Simulation summary

Task: estimate the DFT-LDA result for the (11-20) surface of GeSiCSn (P3m1) (5.6 Å film).
Answer: electronic density of states near the Fermi level (within about 0.2 eV) 0.437 states/eV per atom

Q: What does SCAN give for Hf5N5O2 (C2/m) (remark: doubtful: it includes the strain energy of another functional's geometry)?
A: The heat of formation is -2.41 eV/atom.

Task: estimate the r2SCAN meta-GGA result for an As_Se center in a sheet of niobium(IV) selenide (12.5% As substitution).
Answer: electronic density of states near the Fermi level (within about 0.4 eV) 0.663 states/eV per atom

Task: estimate the r2SCAN meta-GGA result for a neutral V_Li center (next to 1 Cd, 6 Li and 7 Mg) in ordered LiMg0.75Cd0.25 (R-3m) (32 atoms per supercell).
Answer: electronic density of states near the Fermi level (within about 0.4 eV) 0.349 states/eV per atom

Q: What does HSE06@PBE give for ordered LiTa0.5Nb0.5O3(11-20) surface (R-3) (t_film = 10.3 Å) (remark: doubtful: the cells may differ in a second way, such as a distortion that only some of them made, so their differences needn't come from the stated change)?
A: The theoretical VBM–CBM gap is 5.15 eV.

Task: estimate the DFT-LDA result for ferrous selenide(10-10) surface (P6_3/mmc) (t_film = 12.9 Å).
Answer: workfunction 4.91 eV
In experiments on FeSe (P4/nmm), the work function is 5.05 eV (on the (001) face, by laser photoemission, on a cleaved crystal).

Task: estimate the PET-OMat-S (machine-learned potential) result for Zr2RuFeSe2 (R3m).
Answer: bulk elastic modulus 115 GPa

Q: What does DFT (PBEsol) give for a neutral B_As center (site 2 of 2) in B5N3As2 (R3m) (40-site supercell, all Δμ = 0 relative to the elemental phases)?
A: The formation enthalpy is -2.66 eV.

Q: What does DFT-LDA give for α-germanium(II) selenide (Pnma)?
A: The theoretical VBM–CBM gap is 0.58 eV.
Experimentally, it has a band gap of 1.08 eV (indirect).

Q: What does DFT (PBE) give for sodium yttrium sulfide (R-3m)?
A: The unit-cell parameter a is 3.982 Å, the lattice constant c is 20.03 Å, the density is 3.188 g cm⁻³, the ⟨dNN⟩ is 2.798 Å and the minimum nearest-neighbour distance is 2.752 Å.
Experiment gives NaYS2 (R-3m) a = 3.96 Å (X-ray diffraction).

Q: What does LAK give for KSbO2(001) surface (C2/c) (t_film = 9.2 Å) (remark: doubtful: it includes the strain energy of another functional's geometry)?
A: The surface energy σ is 0.36 J/m².

Task: estimate the DFT (PBEsol) result for NiPt2Pd3Si3 (Amm2).
Answer: theoretical VBM–CBM gap 0.00 eV

Q: What does r2SCAN meta-GGA give for a neutral V_Sb center in Al3PAsSb (P3m1) (24 atoms per supercell)?
A: The average outward displacement of the defect's nearest neighbors is -0.221 Å and the max. displacement of host atoms is 0.444 Å.

Task: estimate the PBEsol+SOC result for a (111) film of AuGa2 (about 7 Å thick, with In for the outermost Ga).
Answer: electronic density of states near the Fermi level (within about 0.2 eV) 0.418 states/eV per atom

Q: What does LDA (VWN) give for the (111) surface of L12 Fe3Pt (Pm-3m) (6.4 Å film)?
A: The total magnetic moment per atom is 2.15 Bohr magnetons per atom.

Task: estimate the r2SCAN meta-GGA result for a neutral N_i center in Th3Al2 (P4/mbm) (30 atoms per supercell).
Answer: max. displacement of host atoms 0.331 Å